Simulation summary

According to PET-OMAD-S (machine-learned potential), AuCu<sub>2</sub>In (P4/mmm) has a frequency of the lowest Γ-point optical mode (negative values denote imaginary frequencies) of 59.07 cm⁻¹.
According to PBEsol, K<sub>3</sub>Ag<sub>3</sub>P<sub>2</sub> (R-3m) has a Debye temperature from elastic constants of 196.8 K.
According to PBEsol+SOC, TiAg2 (Cmcm) (remark: not the ground state) has a density of electronic states g(E) within roughly 0.2 eV on either side of the Fermi level of 0.501 states/eV per atom, a maximum site-projected spin moment of 0.460 μ_B and a maximum absolute local orbital moment of 0.004 μ_B.
According to rev-vdW-DF2, 3R-tungsten disulfide (+2.4% axial strain in the [1-100] direction) (remark: without LO-TO splitting) has a highest phonon wavenumber at q = 0 (without LO–TO splitting) of 421 cm⁻¹. Experiment gives WS2 (P63/mmc) a highest zone-centre phonon of 438 cm⁻¹ (at 300 K, by infrared reflectance, on a pressed pellet).
According to PBEsol, Ta₂MoCN₂ (Pm, monoclinic) has a K<sub>0</sub> of 316 GPa.
At the TM level, TaZr<sub>2</sub>Mn (Immm) shows a cell volume per atom of 17.9 Å³/atom.
According to LDA, Li<sub>4</sub>OI<sub>2</sub> (I4/mmm) has a Debye temperature from elastic constants of 280.3 K.
At the r2SCAN level, ordered LiNbSe<sub>1.5</sub>S<sub>0.5</sub> (P3m1) shows a frequency of the lowest Γ-point optical mode (negative values denote imaginary frequencies) of 48.02 cm⁻¹.
At the HISS level, ordered Ti<sub>3</sub>In<sub>0.5</sub>Ga<sub>0.5</sub>N (Fm-3m) shows a density of electronic states g(E) within roughly 0.4 eV on either side of the Fermi level of 0.775 states/eV per atom and a largest normal-mode wavenumber at the simulation cell's Brillouin-zone center of 625.7 cm⁻¹.
At the PBEsol+DMFT level, ordered Ta<sub>0.5</sub>Nb<sub>0.5</sub>VN<sub>2</sub> (Pmm2) shows a maximum PM-phase persistent d-shell moment of 0.051 μ_B, a largest instantaneous d-shell magnetic moment of 1.669 μ_B and a quasi-particle mass in units of the bare band mass of 1.205.
According to r2SCAN+rVV10, TaHf<sub>2</sub>S<sub>2</sub>Se<sub>4</sub> (P3m1) (remark: without LO-TO splitting) has a highest phonon wavenumber at q = 0 (without LO–TO splitting) of 332 cm⁻¹.
According to HISS, Mo2Si3C5 (R3m) has a computed bandgap energy of 0.00 eV.
At the r2SCAN level, NiPd<sub>3</sub>In<sub>8</sub> (Pm-3m) shows a cell volume per atom of 21.2 Å³/atom.
According to SevenNet-0 (machine-learned potential), PdPtNi<sub>2</sub> (P4/mmm) has a polycrystalline shear modulus in the Voigt-Reuss-Hill approximation of 58.26 GPa, an E<sub>Hill</sub> of 159.7 GPa, an elastic stiffness constant C<sub>11</sub> of 257.8 GPa, an elastic stiffness constant C<sub>12</sub> of 175.1 GPa, an elastic stiffness constant C<sub>13</sub> of 192.2 GPa and an elastic stiffness constant C<sub>33</sub> of 221.3 GPa.
At the MN15-L level, Fr6Te2SeS (P3) shows a computed smallest valence-to-conduction band gap at the same k-point of 1.364 eV.
At the MS2 level, AgCu (P63/mmc) shows a cell volume per atom of 16.1 Å³/atom.
At the HSE06 level, CrCu<sub>3</sub>Te<sub>3</sub>Se (R3m) shows a cell volume per atom of 26.0 Å³/atom.
According to PBEsol, Co2RuSi2 (I4/mmm) (-1% biaxial strain in the (001) plane) has a frequency of the lowest Γ-point optical mode (negative values denote imaginary frequencies) of 46.78 cm⁻¹.
According to MS-PBEl, ScHgGaAl (Pmmm) has a density of electronic states g(E) within roughly 0.2 eV on either side of the Fermi level of 0.326 states/eV per atom and a ⟨v<sub>F</sub>⟩ of 8.040 10⁵ m/s.
According to r2SCAN, CaGaAlSe<sub>4</sub> (Cmcm) has an electron effective mass of 0.46 m_e.
At the TM level, TiNiPd<sub>2</sub> (P4/mmm) shows a cell volume per atom of 13.6 Å³/atom.
At the SCAN+rVV10 level, vanadium dioxide (VO<sub>2</sub>) (Fm-3m) shows a formation energy per atom of -2.43 eV/atom. When V2O4 (monoclinic distorted rutile, P21/c) is measured, the formation enthalpy is -341.2 kcal/mol (298.15 K).
At the vdW-DF-cx level, VRh (Cmmm) shows a density of electronic states g(E) within roughly 0.2 eV on either side of the Fermi level of 0.761 states/eV per atom and a ⟨v<sub>F</sub>⟩ of 2.735 10⁵ m/s.
At the PBEsol level, BeCd<sub>2</sub>STe<sub>2</sub> (P6<sub>3</sub>mc) (remark: doubtful: the gap is so narrow that the bands may be inverted) shows an electron effective mass of 0.10 m_e.